Crystal; Space group; Case; Theory; Remark; Result; lab value
LaYGaSn; Amm2; -; DFT-LDA; -; "density of states within about 0.2 eV of the Fermi level 0.840 states/eV per atom; mean Fermi velocity 2.610 10⁵ m/s"; -
CuNbO3; R-3; on the lattice of CuVO3; HSE; -; theoretical band gap 2.21 eV; unstrained CuNbO3 (C2/m): band gap 2.0 eV (approximate value)
InAlO3; R3c; -; MVS; -; mean electron mass 0.32 electron masses; -
B2NP; P-4m2; -; DFT-LDA; doubtful: it includes the strain energy of another functional's geometry; energy of formation -0.49 eV per atom; -
monoclinic gallium(III) sulfide; -; -1% uniaxial strain along [010]; GGA-PBEsol; without LO-TO splitting; top optical phonon 394 cm⁻¹; unstrained Ga2S3 (Cc): highest zone-centre phonon 411 cm⁻¹ (powder, infrared spectroscopy)
Hf3Sc3Ru4Ga2; I4/mmm; -; HSE12s; -; "density of states within about 0.4 eV of the Fermi level 0.199 states/eV per atom; highest zone-centre vibration of the computed cell 305.7 cm⁻¹"; -
Tl2PbI4; C2/m; -; GGA-PBEsol; -; static permittivity 20.6; -
LaPdPb; P63mc; -; r²SCAN; -; volume 25.7 Å³ per atom; -
YAgTeSe; Cmm2; -; r²SCAN; -; mean distance from Te to its 5 nearest neighbours 2.970 Å; -
barium triselenide (BaSe3); Cmcm; -; HSE; -; mean electron mass 0.34 electron masses; -
Pd2NiSn; Fm-3m; -; GGA-PBEsol; -; theoretical band gap 0.00 eV; -
MnP-type zirconium monotelluride; Pnma; -; PBEsol+SOC; -; density of states within about 0.4 eV of the Fermi level 0.481 states/eV per atom; -
ordered Cd0.25Hg0.25Zn0.5Te; P3m1; -; evGW0@PBEsol; -; theoretical smallest direct gap 0.962 eV; -
MgCdZnS3; P63mc; -; r2SCAN+rVV10; -; mean electron mass 0.20 electron masses; -
Ba3PtAu2As3; R32; -; GGA-PBEsol; -; lowest optical phonon at the zone centre (negative if imaginary) 60.30 cm⁻¹; -
cubic Laves phase ZrCo2; -; -0.8% uniaxial strain along [001]; SevenNet-0 (machine-learned potential); -; "energy relative to the unstrained cell 0.288 meV/atom; uniaxial stress, positive in tension -0.843 GPa"; -